crystal, symmetry, case, measured, functional, volume [Å³/atom]
monoclinic Ag3NiIn2, #6, -, -, PBEsol, 17.0
Sn2Mg2S3Se, Pmm2, -, -, AM05, 28.7
trigonal CsTiO6Cl, #149, -, -, r2SCAN-L, 15.6
tetragonal Ga4SnAs2Se, #121, -, -, PBEsol, 24.6
Al2PSb, R3m, at 2 GPa, -, PBEsol, 23.8
orthorhombic H2HgNCl, #51, -0.5% uniaxial deformation along [010], -, SCAN+rVV10, 14.9
rhombohedral Ga2In2AsSb3, #160, -, -, HSE06, 30.5
Ba2CoAgC, P4/mmm, at 1.5 GPa, -, vdW-DF2, 26.3
orthorhombic InGa3Sb3As, #25, -0.75% uniaxial deformation along [100], -, r2SCAN, 28.6
rhombohedral SrCO3, #160, -, SrCO3 (Pnma): volume = 12.84 Å³/atom (diffraction), PBE0-1/3, 13.0
Fr2AgGaF6, Fm-3m, +0.75% biaxial strain in the (111) plane, -, PET-MAD-S 1.6 (machine-learned potential), 18.3
rock-salt CsF, Fm-3m, -, volume = 27.11 Å³/atom (diffraction), PET-MAD-S 1.6 (machine-learned potential), 27.2
trigonal Ta2W7, #164, -, -, EAM (force field), 16.2
trigonal PtAu2, #164, -, -, r2SCAN+rVV10+SOC, 16.3
orthorhombic Sn2OFBr, #67, -, -, r2SCAN, 20.5
ScAlSi, P-62m, -, -, r2SCAN, 17.1